Simulation summary

## TaPtS4 (P2/m), at 1.5 GPa
LDA (VWN) results
density of states N(E) averaged over approximately EF ± 0.2 eV: 0.538 states/eV per atom

## K2SeBr6 (Fm-3m), +2% uniaxial strain along [110]
DFT-LDA results
calculated smallest valence-to-conduction band gap at the same k-point: 1.705 eV

## B2 Ga1 In1 N4 (P3m1)
PET-OMAD-S (machine-learned potential) results
remark: doubtful: the cell is unstable against strain in DFT
isotropic shear modulus μ (Hill approximation): 71.92 GPa
modulus of elasticity (Hill average): 193.3 GPa
C11: 266.0 GPa
C12: 177.8 GPa
C13: 107.7 GPa
C33: 597.7 GPa

## Ag2ZnO2 (P21/c)
GGA-PBE results
V/N: 15.0 Å³/atom

## Ti2CS MAX phase, under 2 GPa
revTPSS results
V/N: 12.2 Å³/atom
expt.: Ti2CS (P63/mmc) at ambient pressure: volume = 12.49 Å³/atom (diffraction)

## γ-copper monobromide
HSE06+D3(BJ) results
calculated band gap: 2.13 eV
expt.: band gap = 2.94 eV (298 K)

## Au1 In1 Li2 (F-43m), under 5 GPa
r²SCAN results
V/N: 15.9 Å³/atom
expt.: Au1 In1 Li2 (F-43m) at ambient pressure: volume = 16.90 Å³/atom (diffraction)

## cobalt indate (Fd-3m)
r²SCAN results
magnetic moment per atom: 0.00 μ_B/atom

## willemite-II Si3N4 (I-43d)
r²SCAN results
remark: doubtful: it includes the strain energy of another functional's geometry
formation enthalpy: -1.22 eV/atom
expt.: Si3N4 (β, P63): formation enthalpy = -852 kJ/mol, or -1.261 eV/atom

## Ge5 Si9 (R3m), (10-10) in-plane biaxial strain of -1%
Tersoff (force field) results
V/N: 20.6 Å³/atom

## TiO2 (Fd-3m), at 4.5 GPa
PBE0 results
calculated smallest valence-to-conduction band gap at the same k-point: 5.805 eV
expt.: TiO2 (anatase, I41/amd) at ambient pressure: smallest direct gap = 3.98 eV (experiment quoted from earlier work)

## Al2 Ga1 N5 Sc2 (Imm2)
HSE results
calculated band gap: 3.68 eV

## Ca1 Hf2 O6 Sr1 (P4/mmm)
SevenNet-l3i5 (machine-learned potential) results
min. optical phonon freq. at Γ (imag. as negative): -179.5 1/cm

## Li4InVO6 (Cm)
DFT-LDA results
calculated band gap: 2.50 eV

## Co1 Fe1 (Pm-3m)
GGA-PBEsol results
magnetic moment per atom: 2.21 μ_B/atom
expt.: saturation moment per atom = 2.42 μB (magnetization)

## Ba2 Mn1 O6 Ti1 (P4/mmm)
BLYP results
remark: not the ground state; doubtful: it includes the strain energy of another functional's geometry
formation enthalpy: -2.86 eV/atom

## V6CoNi6 (R-3m)
GGA-PBE results
calculated Eg sampled on the k-grid (possibly larger than the full-zone gap, set to 0 when less than 0.1 eV): 0.00 eV

## Re1 Ta1 Te4 (P-6m2)
optB88-vdW results
min. optical phonon freq. at Γ (imag. as negative): 15.57 1/cm

## PtNiSi2 (Pmc21), -1% uniaxial strain along [010]
GGA-PBE results
maximum first-shell Pt–neighbour separation r_max: 2.824 Å
avg. transverse strain εT: 0.329 %

## diamond-cubic germanium
PET-MAD-S 1.6 (machine-learned potential) results
V/N: 23.0 Å³/atom
expt.: volume = 22.64 Å³/atom (298 K, diffraction)

## hafnium(IV) silicate (Cmmm), (001) in-plane biaxial strain of +2.4%
AM05 results
V/N: 10.4 Å³/atom
expt.: unstrained HfSiO4 (I41/amd): volume = 10.73 Å³/atom (diffraction)

## ordered Ta0.25Nb0.75O2 (C2/m), under 5 GPa
SevenNet-l3i5 (machine-learned potential) results
V/N: 12.0 Å³/atom

## ordered Zr0.5Ti0.5O2 (I-4m2)
GGA-PBE results
min. optical phonon freq. at Γ (imag. as negative): -168.6 1/cm
average high-frequency dielectric constant: 5.591

## Al2 Co1 Ni1 (Cmmm)
GGA-PBEsol results
min. optical phonon freq. at Γ (imag. as negative): 148.6 1/cm

## Ag1 Au1 (P-6m2)
EAM (force field) results
total-energy difference E − E_R-3m: 3.15 meV per atom

## GeSn5N8 (Pm)
GGA-PBE results
calculated band gap: 0.16 eV

## Ni2ReSn (Fm-3m)
SevenNet-l3i5 (machine-learned potential) results
formation enthalpy: 0.25 eV/atom

## MoSSe (P-6m2), +1% uniaxial strain along [0001]
PBE0@PBE results
calculated smallest valence-to-conduction band gap at the same k-point: 2.186 eV

## CaCd2Sb2 (P-3m1)
GGA-PBE results
density: 5.721 g/cm³
average distance from each atom to its closest neighbor: 2.983 Å
unit-cell parameter a: 4.723 Å
cell length c: 7.639 Å
average distance from the Sb site to its 7 nearest neighbors: 3.079 Å
expt.: a = 4.649, c = 7.597 Å (diffraction)

## germanium(II) selenide, sheet
rVV10 results
calculated band gap: 1.21 eV

## ZnTe (F-43m), +2% biaxial strain in the (001) plane, other dimensions held
HSE06@PBE results
calculated smallest valence-to-conduction band gap at the same k-point: 1.661 eV
expt.: unstrained ZnTe (F-43m): band gap = 2.26 eV (bulk)

## Cl4 Co1 Li2 (Cmmm)
PBE0 results
maximum local spin moment: 2.658 μ_B
expt.: ordered moment = 2.1 μB (for Co, 1.5 K, zero-field neutron powder diffraction)